PET-OMat-S (machine-learned potential) run on Rh2FeSn (space group Fm-3m) finished: formation energy from the elements = -0.24 eV atom⁻¹
PBEsol run on tetragonal CsPbI3, under biaxial strain of -1.5% in the (001) plane finished: relative change in the (001) interplanar spacing = 0.661 %
PET-OMat-S (machine-learned potential) run on fcc Ni finished: average volume per atom = 10.8 Å3/atom [experimental value: volume = 10.94 Å³/atom (diffraction)]
PBEsol run on LiSbHf2O6 (space group No. 121) finished: average volume per atom = 12.6 Å3/atom
PBEsol run on TiSnSi2O8 (space group No. 115) (remark: doubtful) finished: electron effective mass = 1.15 m_0
r2SCAN+D3(BJ) run on HfZrSn2S8 (space group Pm), -1% biaxial strain in the (001) plane finished: reciprocal of the direction-averaged inverse hole effective mass = 0.609 m_0
HSE06@PBE run on CdZnS2 (space group No. 156), under biaxial strain of +4.5% in the (0001) plane finished: theoretical band-gap energy = 2.12 eV
SevenNet-l3i5 (machine-learned potential) run on SnCdZn2O4 (space group No. 1) finished: average volume per atom = 14.9 Å3/atom
r2SCAN run on La2RuVO6 (space group No. 123) (remark: doubtful) finished: magnetic moment = 0.02 μ_B/atom
PBEsol run on Zn4Te3S (space group P-43m), -2.4% biaxial strain in the (001) plane (remark: doubtful) finished: electron effective mass = 0.25 m_0
PBEsol run on IrSn4 (space group Ccce), +1.5% biaxial strain in the (001) plane (remark: doubtful) finished: energy difference ΔE with respect to the unstrained lattice = 2.500 meV per atom
PET-OMAD-S (machine-learned potential) run on Cd5ZnSe6 (space group No. 164) finished: average volume per atom = 21.6 Å3/atom
PBEsol run on CrC (space group Fm-3m) (remark: without LO-TO splitting) finished: top zone-centre optical mode = 494 1/cm
PET-MAD-S 1.6 (machine-learned potential) run on HfZrTi2W8 (space group No. 156) finished: average volume per atom = 17.7 Å3/atom
PBEsol run on Co3NiSiSn (space group No. 156), keeping the Co3NiSiGe lattice finished: avg. NN distance r_NN = 2.307 Å, mean distance d_avg of the 11 nearest atoms from the Sn site = 2.512 Å
PET-OMat-S (machine-learned potential) run on Mg5ZnO6 (space group No. 65), under biaxial strain of -0.5% in the (001) plane finished: average volume per atom = 9.7 Å3/atom